Relaxed structures from a DFT study of Sr on Si's site in Si2CN4 (Aea2)

They can include metastable forms and reference structures, such as a clean host or a free molecule. Learned potentials proposed many of the starting structures, and made any amorphous part.

A periodic cell (C12N48Si23Sr, charge -2), relaxed in r2SCAN with forces of up to 0.32 eV/Å left:
84
Lattice="10.9346 0 0 5.4673 -6.963 -7.2743 5.4673 6.963 -7.2743" pbc="T T T"
C 16.356 0.051 -14.391
C 10.878 -0.478 -13.249
N 10.89 0.356 -12.397
N 13.757 -1.132 -12.011
C 19.016 -0.039 -11.907
N 18.791 1.145 -11.925
N 19.175 -1.236 -11.84
C 13.709 0.063 -11.817
N 13.668 1.248 -11.581
Si 7.649 -4.139 -9.774
Si 13.188 -4.051 -9.732
Si 10.402 -2.785 -9.736
Si 15.923 -2.756 -9.75
Si 11.523 2.845 -9.739
Si 16.935 2.888 -9.745
Si 8.758 4.109 -9.735
Si 14.239 4.224 -9.735
N 10.712 -1.143 -9.47
N 16.257 -1.103 -9.478
C 10.953 0.04 -9.475
C 16.367 0.092 -9.5
N 16.462 1.299 -9.459
N 11.187 1.221 -9.372
N 17.083 -3.784 -9.226
N 11.656 -3.731 -9.005
N 8.916 -3.235 -8.998
N 14.377 -3.067 -8.997
N 7.529 3.16 -8.977
N 13.028 3.253 -8.977
N 10.278 3.793 -8.983
N 15.766 3.909 -8.987
Sr 5.704 -5.232 -7.387
Si 11.49 -4.083 -7.323
Si 8.697 -2.947 -7.288
Si 14.244 -2.746 -7.283
Si 7.681 2.76 -7.308
Si 13.173 2.884 -7.305
Si 10.409 4.167 -7.315
Si 15.937 4.215 -7.3
N 11.07 -5.72 -7.115
N 8.261 -1.284 -7.086
N 13.647 -1.147 -7.097
C 8.154 -0.085 -7.103
C 13.611 0.056 -7.096
N 8.044 1.127 -7.066
N 5.419 5.836 -7.073
N 10.699 5.822 -7.073
N 13.559 1.264 -7.036
N 13.012 -3.789 -6.58
N 10.314 -3.072 -6.594
N 6.167 3.14 -6.561
N 11.657 3.255 -6.558
N 8.895 3.762 -6.582
N 14.401 3.852 -6.581
N 7.704 -4.027 -6.52
N 15.671 -3.089 -6.53
Si 7.746 -4.139 -4.873
Si 13.149 -4.144 -4.899
Si 4.956 -2.832 -4.921
Si 10.432 -2.743 -4.91
Si 6.03 2.819 -4.873
Si 11.48 2.9 -4.869
Si 14.229 4.146 -4.9
Si 8.742 4.215 -4.923
C 10.902 0.09 -4.681
N 10.957 1.295 -4.667
N 10.828 -1.114 -4.632
C 5.461 0.007 -4.565
N 5.235 -1.173 -4.518
N 5.679 1.202 -4.535
N 13.078 3.075 -4.222
N 4.823 3.832 -4.153
N 10.271 3.944 -4.196
N 6.219 -3.733 -4.122
N 11.651 -3.705 -4.143
N 3.464 -3.27 -4.102
N 8.935 -3.085 -4.125
N 7.556 3.211 -4.146
N 2.906 -1.214 -2.259
N 8.326 -1.111 -2.22
C 2.69 -0.028 -2.219
C 8.245 0.09 -2.206
N 2.438 1.151 -2.107
N 8.186 1.298 -2.114

A periodic cell (C12N48Si23Sr, atomic moments summing to 1.4 μB), relaxed in r2SCAN with forces of up to 0.25 eV/Å left:
84
Lattice="10.9346 0 0 5.4673 -6.963 -7.2743 5.4673 6.963 -7.2743" pbc="T T T"
C 16.394 0.016 -14.358
C 10.901 -0.474 -13.233
N 10.933 0.395 -12.419
N 13.749 -1.168 -11.982
C 13.744 0.037 -11.917
C 19.036 -0.013 -11.901
N 18.834 1.175 -11.935
N 19.191 -1.212 -11.826
N 13.764 1.244 -11.809
Si 15.877 -2.672 -9.756
Si 7.645 -4.118 -9.742
Si 13.19 -4.075 -9.716
Si 10.42 -2.799 -9.739
Si 11.515 2.821 -9.719
Si 16.939 2.947 -9.73
Si 8.784 4.162 -9.741
Si 14.21 4.221 -9.722
N 16.17 -1.031 -9.515
C 10.964 0.017 -9.456
C 16.357 0.155 -9.498
N 10.737 -1.169 -9.439
N 11.191 1.199 -9.367
N 16.529 1.345 -9.417
N 17.085 -3.651 -9.142
N 11.646 -3.777 -9.004
N 8.918 -3.233 -8.997
N 14.358 -3.041 -8.997
N 13.019 3.231 -8.965
N 7.527 3.264 -8.977
N 10.283 3.793 -8.98
N 15.74 3.939 -8.984
Sr 16.467 -5.419 -7.596
Si 11.49 -4.128 -7.328
Si 8.709 -2.871 -7.325
Si 14.238 -2.759 -7.296
Si 7.67 2.795 -7.323
Si 13.16 2.872 -7.29
Si 10.398 4.155 -7.305
Si 15.913 4.193 -7.286
N 11.174 -5.767 -7.088
N 8.267 -1.259 -7.068
C 8.149 -0.056 -7.132
N 8.032 1.144 -7.144
N 13.93 -1.122 -7.018
C 13.711 0.062 -7.038
N 13.496 1.246 -6.985
N 5.409 5.816 -7.04
N 10.674 5.802 -7.03
N 7.612 -3.955 -6.554
N 12.985 -3.721 -6.559
N 10.245 -3.191 -6.571
N 6.155 3.125 -6.561
N 8.888 3.755 -6.566
N 14.377 3.845 -6.552
N 15.656 -3.314 -6.525
N 11.642 3.236 -6.548
Si 13.143 -4.121 -4.882
Si 4.982 -2.869 -4.912
Si 10.41 -2.754 -4.905
Si 6.012 2.797 -4.873
Si 11.461 2.881 -4.87
Si 8.723 4.169 -4.906
Si 14.211 4.159 -4.871
Si 7.728 -4.142 -4.845
N 10.793 -1.112 -4.768
N 5.377 -1.219 -4.724
C 5.511 -0.024 -4.659
C 10.887 0.087 -4.699
N 10.966 1.286 -4.568
N 5.648 1.175 -4.532
N 13.034 3.101 -4.176
N 10.26 3.917 -4.169
N 6.216 -3.775 -4.111
N 11.643 -3.68 -4.133
N 3.466 -3.217 -4.121
N 8.91 -3.089 -4.12
N 7.54 3.169 -4.13
N 4.813 3.82 -4.146
N 3.012 -1.125 -2.294
N 8.294 -1.108 -2.217
C 2.66 0.019 -2.206
C 8.261 0.092 -2.18
N 8.279 1.305 -2.053
N 2.263 1.164 -2.041

A periodic cell (C12N48Si23Sr, charge +2), relaxed in r2SCAN with forces of up to 0.12 eV/Å left:
84
Lattice="10.9346 0 0 5.4673 -6.963 -7.2743 5.4673 6.963 -7.2743" pbc="T T T"
C 16.368 -0.052 -14.462
C 10.655 0.015 -13.622
N 10.494 1.164 -13.329
N 13.735 1.215 -12.319
C 13.719 0.018 -12.096
N 13.708 -1.163 -11.872
N 18.694 1.134 -11.9
C 19.065 -0.016 -11.845
N 19.395 -1.176 -11.741
N 15.746 -3.023 -11.367
N 11.77 3.031 -11.179
Si 13.211 -4.186 -9.798
Si 8.875 4.119 -9.78
Si 7.639 -4.159 -9.693
Si 10.426 -2.797 -9.697
Si 16.986 2.94 -9.691
Si 15.942 -2.71 -9.642
Si 14.247 4.108 -9.607
N 10.621 -1.163 -9.473
Si 11.58 2.732 -9.524
C 16.341 0.134 -9.416
N 16.544 1.328 -9.444
N 16.099 -1.047 -9.33
C 10.943 -0.014 -9.341
N 17.101 -3.749 -9.057
N 11.26 1.128 -9.134
N 14.377 -3.208 -8.989
N 7.594 3.275 -8.982
N 8.966 -3.328 -8.923
N 10.33 3.744 -8.922
N 15.803 3.965 -8.918
N 11.824 -3.521 -8.808
N 13.101 3.111 -8.819
Si 13.284 -2.707 -7.788
N 10.891 -5.818 -7.384
N 13.248 -1.123 -7.378
Si 8.705 -2.731 -7.341
Si 7.716 2.907 -7.302
Si 11.328 -4.235 -7.226
N 8.42 -1.108 -7.206
Si 10.468 4.106 -7.243
Si 15.936 4.287 -7.215
C 13.437 0.049 -7.118
C 8.242 0.087 -7.15
Si 13.225 2.825 -7.133
N 8.08 1.27 -7.05
N 10.911 5.729 -6.998
N 5.409 5.902 -6.977
N 13.63 1.19 -6.799
N 12.872 -3.81 -6.541
N 10.114 -3.257 -6.475
N 11.656 3.126 -6.46
N 6.196 3.221 -6.55
N 8.933 3.841 -6.524
N 14.422 3.857 -6.475
N 6.097 -2.939 -6.394
N 7.286 -3.356 -6.281
Si 13.172 -4.158 -4.879
Si 6.038 2.777 -4.904
Si 8.764 4.197 -4.854
Si 5.199 -2.963 -4.765
Si 10.417 -2.776 -4.833
N 10.639 -1.091 -4.765
Si 11.48 2.882 -4.758
Si 14.26 4.159 -4.798
Si 7.764 -4.196 -4.72
C 5.577 -0.082 -4.674
N 5.715 1.116 -4.67
N 5.435 -1.287 -4.614
C 10.835 0.088 -4.609
N 10.984 1.268 -4.339
N 3.597 -3.308 -4.204
N 7.561 3.139 -4.155
N 11.714 -3.616 -4.088
N 13.066 3.13 -4.117
N 4.849 3.714 -4.063
N 8.963 -3.212 -4.002
N 3.167 -1.158 -2.399
C 2.777 -0.027 -2.275
N 8.214 -1.241 -2.18
C 8.044 -0.06 -2.223
N 7.999 1.158 -2.159
N 2.328 1.095 -2.096
Sr 10.663 1.001 -1.446

A periodic cell (C12N48Si23Sr, charge +4), relaxed in r2SCAN with forces of up to 0.13 eV/Å left:
84
Lattice="10.9346 0 0 5.4673 -6.963 -7.2743 5.4673 6.963 -7.2743" pbc="T T T"
C 16.524 -0.004 -14.301
C 11.801 0.026 -13.699
N 12.351 1.044 -13.299
N 19.1 1.311 -11.945
Si 13.033 2.122 -11.915
N 13.75 -1.417 -11.735
C 19.18 0.109 -11.742
N 19.36 -1.079 -11.634
N 11.574 2.905 -11.38
C 13.682 -0.295 -11.33
N 13.58 0.858 -10.928
Si 14.138 4.044 -9.87
Si 13.159 -4.248 -9.798
Si 10.455 -2.952 -9.777
Si 15.773 -2.639 -9.786
Si 8.802 4.294 -9.766
Si 16.919 3.002 -9.747
Si 7.641 -4.084 -9.583
N 16.094 -1.017 -9.588
C 16.334 0.177 -9.551
Si 11.439 2.743 -9.647
N 16.572 1.353 -9.474
N 11.042 1.045 -9.29
C 10.807 -0.102 -9.104
N 11.659 -3.899 -9.018
N 8.938 -3.179 -8.979
N 14.314 -3.169 -9.032
N 12.974 3.159 -8.959
N 7.516 3.378 -9.036
N 10.262 3.78 -8.968
N 15.679 4.005 -9.001
N 10.528 -1.32 -8.894
N 17.032 -3.437 -8.73
Si 9.379 -2.161 -7.68
N 6.033 -3.481 -7.42
Si 14.193 -2.644 -7.405
Si 7.649 2.928 -7.381
Si 11.561 -4.171 -7.31
Si 13.222 2.955 -7.261
Si 10.432 4.145 -7.278
Si 15.942 4.406 -7.285
N 7.868 1.249 -7.186
Sr 14.678 -6.016 -7.087
N 13.933 -1.041 -7.088
C 8.099 0.085 -7.101
N 10.723 5.809 -7.058
N 8.302 -1.124 -6.977
C 13.837 0.172 -7.036
N 11.468 -5.818 -6.936
N 13.745 1.366 -6.93
N 5.584 6.096 -6.907
N 15.862 -3.131 -6.738
N 13.12 -3.734 -6.59
N 10.338 -3.134 -6.644
N 6.154 3.306 -6.601
N 8.921 3.744 -6.556
N 11.683 3.218 -6.512
N 14.366 4.095 -6.539
Si 5.978 2.761 -4.974
Si 13.164 -3.991 -4.859
Si 5.1 -2.87 -4.886
Si 10.276 -2.874 -4.941
Si 8.744 3.971 -4.876
C 5.557 -0.071 -4.793
N 5.498 1.137 -4.801
Si 11.522 2.746 -4.848
Si 14.194 4.241 -4.796
N 5.628 -1.285 -4.748
C 10.815 -0.057 -4.676
N 11.202 1.092 -4.678
N 10.403 -1.198 -4.643
N 8.801 -3.53 -4.26
N 11.631 -3.66 -4.171
N 3.512 -3.052 -4.192
N 7.519 2.965 -4.2
N 4.839 3.824 -4.165
N 10.261 3.675 -4.091
N 12.978 3.236 -4.015
N 8.137 -1.27 -2.609
C 8.136 -0.088 -2.445
N 3.073 -1.007 -2.254
C 2.638 0.111 -2.149
N 8.187 1.111 -2.134
N 2.183 1.232 -1.982

A periodic cell (C12N48Si23Sr, charge -1, atomic moments summing to 0.7 μB), relaxed in r2SCAN with forces of up to 0.28 eV/Å left:
84
Lattice="10.9346 0 0 5.4673 -6.963 -7.2743 5.4673 6.963 -7.2743" pbc="T T T"
C 16.389 0.025 -14.38
C 10.914 -0.5 -13.24
N 10.939 0.322 -12.384
N 13.776 -1.131 -11.998
N 18.825 1.165 -11.958
C 19.025 -0.024 -11.913
C 13.75 0.07 -11.911
N 19.173 -1.221 -11.825
N 13.75 1.275 -11.782
Si 7.63 -4.132 -9.774
Si 15.913 -2.737 -9.756
Si 13.188 -4.054 -9.725
Si 10.406 -2.794 -9.743
Si 11.511 2.827 -9.711
Si 16.928 2.904 -9.739
Si 8.76 4.138 -9.728
Si 14.221 4.23 -9.708
N 16.218 -1.084 -9.485
C 10.957 0.022 -9.456
C 16.368 0.106 -9.501
N 16.504 1.307 -9.45
N 10.698 -1.157 -9.443
N 11.211 1.198 -9.362
N 17.089 -3.73 -9.201
N 11.648 -3.748 -9.002
N 8.907 -3.227 -9.011
N 14.376 -3.069 -8.991
N 7.513 3.214 -8.973
N 13.019 3.239 -8.97
N 10.269 3.78 -8.977
N 15.749 3.911 -8.981
Sr 16.5 -5.367 -7.541
Si 11.483 -4.111 -7.328
Si 8.706 -2.852 -7.347
Si 14.261 -2.759 -7.284
Si 7.669 2.804 -7.312
Si 13.17 2.875 -7.295
Si 10.406 4.154 -7.31
Si 15.918 4.205 -7.29
N 11.118 -5.748 -7.101
N 8.252 -1.246 -7.074
N 13.824 -1.131 -7.051
C 8.138 -0.044 -7.11
C 13.696 0.065 -7.063
N 8.029 1.158 -7.092
N 5.43 5.818 -7.069
N 10.719 5.801 -7.064
N 13.57 1.265 -7.011
N 12.978 -3.733 -6.569
N 10.236 -3.173 -6.572
N 6.154 3.131 -6.555
N 11.643 3.227 -6.559
N 8.888 3.776 -6.572
N 14.38 3.864 -6.57
N 7.619 -3.909 -6.523
N 15.669 -3.216 -6.506
Si 13.141 -4.128 -4.895
Si 4.949 -2.861 -4.906
Si 10.416 -2.759 -4.898
Si 6.016 2.808 -4.867
Si 11.471 2.882 -4.873
Si 8.739 4.199 -4.91
Si 14.212 4.155 -4.888
Si 7.724 -4.108 -4.816
N 10.827 -1.129 -4.731
C 10.902 0.075 -4.707
N 5.3 -1.199 -4.626
C 5.485 -0.01 -4.604
N 10.964 1.276 -4.623
N 5.671 1.187 -4.514
N 13.059 3.079 -4.215
N 4.81 3.825 -4.15
N 10.268 3.928 -4.194
N 6.206 -3.756 -4.098
N 11.634 -3.714 -4.141
N 3.446 -3.235 -4.097
N 8.91 -3.056 -4.111
N 7.544 3.206 -4.139
N 2.994 -1.166 -2.265
N 8.307 -1.108 -2.194
C 2.702 -0.001 -2.197
C 8.239 0.093 -2.183
N 2.376 1.161 -2.052
N 8.207 1.302 -2.086

A periodic cell (C12N48Si23Sr, charge +1, atomic moments summing to 0.7 μB), relaxed in r2SCAN with forces of up to 0.12 eV/Å left:
84
Lattice="10.9346 0 0 5.4673 -6.963 -7.2743 5.4673 6.963 -7.2743" pbc="T T T"
C 16.329 -0.029 -14.493
C 10.89 -0.262 -13.371
N 10.841 0.733 -12.712
N 13.825 1.207 -12.105
C 13.733 0.002 -12.013
N 18.75 1.161 -11.997
N 13.659 -1.198 -11.898
C 19.058 -0.005 -11.892
N 19.309 -1.182 -11.756
N 11.803 3.104 -11.162
Si 13.259 -4.197 -9.797
Si 8.866 4.142 -9.799
Si 7.637 -4.178 -9.742
Si 10.413 -2.774 -9.695
Si 15.937 -2.651 -9.711
Si 16.997 2.966 -9.733
Si 14.26 4.129 -9.643
C 16.309 0.175 -9.484
N 16.587 1.349 -9.5
Si 11.589 2.769 -9.535
N 10.573 -1.137 -9.422
N 15.986 -0.985 -9.41
C 10.92 0.013 -9.341
N 11.263 1.154 -9.168
N 17.15 -3.608 -9.144
N 14.398 -3.173 -8.994
N 7.601 3.261 -9.004
N 8.976 -3.383 -8.947
N 10.328 3.78 -8.938
N 15.807 3.944 -8.94
N 11.844 -3.495 -8.834
N 13.109 3.152 -8.832
Sr 16.102 -5.385 -7.922
Si 13.274 -2.668 -7.821
N 10.95 -5.81 -7.478
N 13.231 -1.097 -7.37
Si 11.321 -4.214 -7.261
Si 8.581 -2.858 -7.339
N 8.278 -1.212 -7.254
Si 7.72 2.83 -7.331
Si 10.44 4.122 -7.258
C 8.178 -0.01 -7.206
Si 13.23 2.871 -7.156
Si 15.968 4.247 -7.248
C 13.418 0.081 -7.139
N 8.092 1.19 -7.122
N 10.778 5.766 -6.97
N 5.463 5.863 -7.047
N 13.612 1.226 -6.841
N 12.879 -3.786 -6.574
N 6.202 3.155 -6.558
N 10.079 -3.286 -6.502
N 11.669 3.192 -6.49
N 8.92 3.78 -6.542
N 14.446 3.872 -6.492
N 5.896 -3.262 -6.423
N 7.255 -3.573 -6.346
Si 13.183 -4.116 -4.903
Si 10.402 -2.756 -4.873
Si 6.034 2.772 -4.89
Si 8.75 4.18 -4.883
Si 7.765 -4.182 -4.75
Si 5.234 -2.942 -4.8
N 10.653 -1.085 -4.832
Si 11.486 2.888 -4.796
Si 14.266 4.169 -4.816
C 10.833 0.1 -4.679
N 5.429 -1.258 -4.639
C 5.553 -0.058 -4.633
N 5.662 1.148 -4.56
N 10.976 1.285 -4.476
N 3.612 -3.283 -4.222
N 7.576 3.103 -4.158
N 13.093 3.091 -4.171
N 11.721 -3.591 -4.127
N 4.869 3.781 -4.082
N 10.281 3.959 -4.142
N 8.97 -3.188 -4.027
N 3.085 -1.148 -2.405
C 2.662 -0.029 -2.255
N 8.242 -1.21 -2.213
C 8.18 -0.023 -2.185
N 2.2 1.086 -2.055
N 8.183 1.198 -2.045

A periodic cell (C12N48Si23Sr, charge +1, atomic moments summing to 2.1 μB), relaxed in r2SCAN with forces of up to 0.15 eV/Å left:
84
Lattice="10.9346 0 0 5.4673 -6.963 -7.2743 5.4673 6.963 -7.2743" pbc="T T T"
C 16.396 0.019 -14.358
C 10.9 -0.537 -13.185
N 10.946 0.328 -12.356
N 13.759 -1.168 -11.985
N 18.877 1.189 -11.957
N 19.191 -1.206 -11.853
C 13.74 0.036 -11.923
C 19.04 -0.006 -11.92
N 13.714 1.243 -11.827
Si 7.66 -4.129 -9.754
Si 15.866 -2.654 -9.768
Si 13.191 -4.077 -9.725
Si 10.429 -2.791 -9.736
Si 11.507 2.83 -9.713
Si 16.945 2.938 -9.743
Si 8.777 4.166 -9.745
Si 14.211 4.228 -9.728
N 16.192 -1.035 -9.488
C 16.371 0.153 -9.484
N 10.726 -1.162 -9.426
C 10.962 0.023 -9.44
N 11.197 1.204 -9.367
N 16.533 1.343 -9.413
N 17.091 -3.636 -9.154
N 11.653 -3.773 -9.003
N 8.92 -3.234 -9.007
N 14.359 -3.043 -9.001
N 13.018 3.243 -8.973
N 7.526 3.257 -8.982
N 10.275 3.807 -8.986
N 15.743 3.924 -8.98
Sr 16.468 -5.411 -7.604
Si 11.491 -4.13 -7.328
Si 8.722 -2.863 -7.334
Si 14.233 -2.74 -7.303
Si 7.691 2.787 -7.334
Si 13.132 2.872 -7.302
Si 15.89 4.105 -7.288
Si 10.398 4.165 -7.31
N 11.184 -5.766 -7.086
N 8.258 -1.263 -7.063
C 8.138 -0.062 -7.126
N 8.017 1.138 -7.137
N 13.93 -1.106 -7.02
C 13.712 0.076 -7.04
N 13.496 1.261 -6.99
N 5.374 5.765 -6.979
N 10.669 5.807 -7.03
N 7.609 -3.936 -6.558
N 12.992 -3.715 -6.572
N 10.247 -3.189 -6.575
N 6.175 3.136 -6.553
N 11.63 3.237 -6.55
N 8.891 3.752 -6.566
N 14.368 3.83 -6.557
N 15.654 -3.28 -6.524
Si 13.145 -4.108 -4.894
Si 4.978 -2.854 -4.905
Si 10.415 -2.76 -4.91
Si 6.016 2.804 -4.855
Si 11.463 2.868 -4.877
Si 8.734 4.169 -4.908
Si 14.202 4.158 -4.869
Si 7.724 -4.125 -4.842
N 10.793 -1.12 -4.759
N 5.377 -1.21 -4.723
C 5.51 -0.015 -4.668
C 10.886 0.079 -4.697
N 5.643 1.185 -4.556
N 10.965 1.279 -4.568
N 13.038 3.093 -4.181
N 10.27 3.91 -4.17
N 6.205 -3.779 -4.113
N 11.645 -3.693 -4.14
N 3.46 -3.199 -4.126
N 8.911 -3.083 -4.124
N 7.547 3.173 -4.138
N 4.81 3.834 -4.149
N 3 -1.122 -2.286
N 8.322 -1.101 -2.205
C 2.648 0.02 -2.202
C 8.274 0.098 -2.174
N 2.242 1.164 -2.032
N 8.289 1.311 -2.045

A periodic cell (C12N48Si23Sr, charge +3, atomic moments summing to 0.7 μB), relaxed in r2SCAN with forces of up to 0.20 eV/Å left:
84
Lattice="10.9346 0 0 5.4673 -6.963 -7.2743 5.4673 6.963 -7.2743" pbc="T T T"
C 16.45 0.021 -14.296
C 11.84 -0.044 -13.641
N 12.364 0.999 -13.261
N 19.208 1.27 -12.16
C 19.24 0.08 -11.884
Si 13.033 2.125 -11.899
N 13.739 -1.403 -11.735
N 19.346 -1.098 -11.635
N 11.571 2.913 -11.389
C 13.688 -0.29 -11.304
N 13.586 0.863 -10.9
Si 14.139 4.047 -9.859
Si 13.155 -4.238 -9.774
Si 10.427 -2.955 -9.776
Si 15.809 -2.665 -9.762
Si 16.922 2.976 -9.75
Si 8.789 4.275 -9.778
Si 11.434 2.749 -9.658
Si 7.592 -4.081 -9.573
N 16.038 -1.012 -9.601
C 16.317 0.168 -9.544
N 16.582 1.34 -9.448
N 11.036 1.048 -9.297
C 10.787 -0.098 -9.115
N 11.643 -3.889 -9.023
N 8.917 -3.188 -8.976
N 14.324 -3.176 -9.013
N 12.966 3.159 -8.959
N 7.508 3.373 -9.026
N 10.252 3.774 -8.969
N 15.686 3.995 -9.002
N 10.494 -1.312 -8.907
N 17.02 -3.495 -8.788
Si 9.345 -2.159 -7.683
Sr 15.277 -5.605 -7.382
N 6.087 -3.488 -7.376
Si 14.193 -2.645 -7.377
Si 7.648 2.942 -7.369
Si 11.525 -4.153 -7.313
Si 13.215 2.948 -7.261
Si 10.435 4.156 -7.28
Si 15.931 4.388 -7.279
N 7.885 1.27 -7.17
N 13.844 -1.043 -7.111
C 8.102 0.103 -7.09
N 10.771 5.802 -7.071
N 8.296 -1.105 -6.963
C 13.793 0.168 -7.046
N 11.212 -5.754 -6.91
N 13.739 1.365 -6.927
N 5.616 6.061 -6.889
N 15.803 -3.117 -6.693
N 13.075 -3.73 -6.616
N 10.326 -3.088 -6.641
N 6.149 3.297 -6.59
N 11.672 3.204 -6.516
N 8.916 3.769 -6.55
N 14.364 4.07 -6.535
Si 5.979 2.755 -4.961
Si 13.181 -4.049 -4.908
Si 5.072 -2.87 -4.914
Si 10.293 -2.888 -4.933
Si 8.745 3.982 -4.864
N 5.504 1.136 -4.777
Si 11.513 2.748 -4.847
Si 14.184 4.23 -4.798
N 5.594 -1.285 -4.653
C 5.545 -0.075 -4.739
N 11.179 1.091 -4.669
N 10.443 -1.22 -4.584
C 10.823 -0.069 -4.648
N 11.643 -3.721 -4.185
N 8.807 -3.528 -4.248
N 3.495 -3.091 -4.191
N 7.52 2.971 -4.183
N 4.832 3.817 -4.164
N 10.26 3.688 -4.093
N 12.978 3.21 -4.025
N 8.145 -1.266 -2.575
C 8.133 -0.087 -2.389
N 3.074 -1.022 -2.28
C 2.648 0.1 -2.159
N 8.178 1.116 -2.094
N 2.194 1.217 -1.975

A periodic cell (C12N48Si23Sr, charge +4), relaxed in r2SCAN:
84
Lattice="10.9346 0 0 5.4673 -6.963 -7.2743 5.4673 6.963 -7.2743" pbc="T T T"
C 16.475 0.016 -14.289
C 11.821 -0.003 -13.682
N 12.341 1.04 -13.295
N 19.158 1.28 -12.081
Si 13.043 2.126 -11.914
C 19.208 0.084 -11.824
N 13.753 -1.416 -11.733
N 19.347 -1.098 -11.629
N 11.579 2.908 -11.387
C 13.686 -0.296 -11.323
N 13.58 0.857 -10.923
Si 14.141 4.037 -9.864
Si 13.155 -4.258 -9.787
Si 10.446 -2.945 -9.777
Si 15.772 -2.645 -9.788
Si 8.798 4.284 -9.776
Si 11.439 2.748 -9.653
Si 16.928 2.991 -9.745
Si 7.641 -4.093 -9.579
N 16.079 -1.022 -9.572
C 16.34 0.168 -9.54
N 16.595 1.339 -9.463
N 11.035 1.055 -9.302
C 10.794 -0.091 -9.121
N 11.657 -3.883 -9.02
N 8.931 -3.178 -8.976
N 14.325 -3.193 -9.021
N 12.972 3.151 -8.961
N 7.521 3.372 -9.033
N 10.259 3.782 -8.973
N 15.683 3.988 -9.001
N 10.507 -1.307 -8.914
N 17.034 -3.432 -8.724
Si 9.37 -2.14 -7.682
N 6.037 -3.463 -7.414
Si 14.175 -2.64 -7.402
Si 7.658 2.938 -7.374
Si 11.532 -4.156 -7.313
Si 13.223 2.955 -7.266
Si 10.449 4.153 -7.282
Si 15.936 4.394 -7.286
Sr 14.933 -5.806 -7.179
N 7.883 1.263 -7.166
N 13.89 -1.041 -7.101
C 8.094 0.095 -7.091
N 10.789 5.8 -7.059
N 8.279 -1.118 -6.975
C 13.819 0.174 -7.042
N 11.268 -5.763 -6.907
N 13.753 1.367 -6.931
N 5.604 6.079 -6.901
N 15.857 -3.118 -6.735
N 13.107 -3.748 -6.606
N 10.344 -3.088 -6.64
N 6.156 3.305 -6.599
N 8.931 3.764 -6.557
N 11.684 3.199 -6.515
N 14.367 4.08 -6.536
Si 5.979 2.766 -4.969
Si 13.17 -4.026 -4.88
Si 5.095 -2.871 -4.883
Si 10.288 -2.881 -4.936
Si 11.517 2.735 -4.852
Si 8.746 3.969 -4.876
C 5.551 -0.068 -4.779
N 5.505 1.139 -4.793
Si 14.188 4.23 -4.799
N 5.607 -1.282 -4.724
N 11.183 1.085 -4.665
N 10.423 -1.216 -4.586
C 10.814 -0.07 -4.646
N 8.807 -3.532 -4.255
N 11.638 -3.699 -4.175
N 3.508 -3.076 -4.198
N 7.521 2.961 -4.192
N 4.834 3.825 -4.166
N 10.264 3.674 -4.092
N 12.975 3.22 -4.012
N 8.15 -1.274 -2.581
C 8.131 -0.096 -2.405
N 3.056 -1.014 -2.28
C 2.623 0.102 -2.157
N 8.169 1.104 -2.093
N 2.164 1.221 -1.972
